Computed values

r²SCAN+rVV10 gives Ta₃Te₅ [C2/m, no. 12] an average volume per atom of 27 Å^3/atom.
In experiments on Bi2O3 (P-421c), the volume is 16.88 Å³/atom (diffraction). r2SCAN gives Bi₂O₃ [I4̄3d, no. 220] an average volume per atom of 22 Å^3/atom.
As measured, BN (F-43m) has a volume of 5.91 Å³/atom (diffraction). r2SCAN predicts that BN [P6₃mc, no. 186] has an average volume per atom of 6 Å^3/atom.
In the lab, LiCrO2 (R-3m) shows a volume of 8.76 Å³/atom (diffraction). r²SCAN+U predicts that LiCrO₂ [P3̄m1, no. 164] has an average volume per atom of 9 Å^3/atom.
r2SCAN predicts that CaPd₂O₂(SeO₄) [Pnma, no. 62] has an average volume per atom of 14 Å^3/atom.
HSE06 gives Ca3MoO5 [C2/m] an average volume per atom of 13 Å^3/atom.
r²SCAN+U predicts that Na₃CoO(CO₃)₂ [P1̄, no. 2] has an average volume per atom of 12 Å^3/atom.
r2SCAN predicts that Ti₂Ag [P3̄m1, no. 164] has an average volume per atom of 17 Å^3/atom.
r2SCAN gives CuIn2Ge2N5 [Pna21] an average volume per atom of 13 Å^3/atom.
PBEsol gives Ba₁₀Ir₃O₁₈(O₂) [C2, no. 5] an average volume per atom of 17 Å^3/atom.
r²SCAN+rVV10 gives LiInTe₂ [R3̄m, no. 166] an average volume per atom of 27 Å^3/atom.
r2SCAN predicts that FeRu3Al2 [P4/mmm] has an average volume per atom of 13 Å^3/atom.